1. TiRu₂Al (P4/mmm, tetragonal): r²SCAN density of states within about 0.2 eV of the Fermi energy 0.573 states/eV per atom, mean Fermi velocity ⟨vF⟩ 4.342 10⁵ m/s
2. rock-salt LaS (Fm-3m), +2% biaxial strain in the (001) plane: GGA-PBEsol density of states within about 0.2 eV of the Fermi energy 0.587 states/eV per atom, mean Fermi velocity ⟨vF⟩ 6.751 10⁵ m/s, polarization-averaged intraband plasma energy 5.674 eV, ħω_p,ab 5.586 eV, intraband plasma frequency ωp (E ∥ c) 5.847 eV, directionally averaged resistivity–mean free path product 11.35 10⁻¹⁶ Ω m²
3. Pt₂Ga₃ (P3̄m1, trigonal), lattice fixed to that of Ni₂Ga₃: AM05 density of states within about 0.2 eV of the Fermi energy 0.170 states/eV per atom
4. NbZn₂ (Fd3̄m, cubic), lattice fixed to that of ZrZn₂: GGA-PBEsol density of states within about 0.2 eV of the Fermi energy 0.463 states/eV per atom, polarization-averaged intraband plasma energy 3.521 eV, directionally averaged resistivity–mean free path product 17.26 10⁻¹⁶ Ω m²
5. CaPd2P2 (I4/mmm): r²SCAN density of states within about 0.2 eV of the Fermi energy 0.351 states/eV per atom, polarization-averaged intraband plasma energy 5.086 eV, ħω_p,ab 4.453 eV, intraband plasma frequency ωp (E ∥ c) 6.160 eV, directionally averaged resistivity–mean free path product 13.28 10⁻¹⁶ Ω m², basal-plane ρλ 16.39 10⁻¹⁶ Ω m²
6. tetra-auricupride (AuCu), biaxial ε∥ = +0.5%, (001) plane: GGA-PBEsol density of states within about 0.2 eV of the Fermi energy 0.311 states/eV per atom, mean Fermi velocity ⟨vF⟩ 10.93 10⁵ m/s, polarization-averaged intraband plasma energy 8.469 eV, ħω_p,ab 8.511 eV, intraband plasma frequency ωp (E ∥ c) 8.384 eV, directionally averaged resistivity–mean free path product 7.920 10⁻¹⁶ Ω m²
7. hcp scandium (P6₃/mmc, hexagonal): GGA-PBEsol density of states within about 0.2 eV of the Fermi energy 1.940 states/eV per atom, G_VRH 34.51 GPa, isotropic Young's modulus in the Voigt–Reuss–Hill (VRH) scheme 86.21 GPa, C11 106.9 GPa, C12 38.78 GPa, C13 29.61 GPa; vs lab value: shear modulus 29.1 GPa (CRC handbook value), Young's modulus 75.2 GPa (α, hcp, 300 K), C11 99.3 GPa (295 K, measured values compiled by Hearmon), C12 39.7 GPa (295 K, measured values compiled by Hearmon), C13 29.4 GPa (hcp, single crystal, 298 K)
8. TiTaRu₂ (P4/mmm, tetragonal): r²SCAN density of states within about 0.2 eV of the Fermi energy 0.702 states/eV per atom, mean Fermi velocity ⟨vF⟩ 3.580 10⁵ m/s, polarization-averaged intraband plasma energy 4.707 eV, ħω_p,ab 4.684 eV, intraband plasma frequency ωp (E ∥ c) 4.753 eV, directionally averaged resistivity–mean free path product 10.29 10⁻¹⁶ Ω m²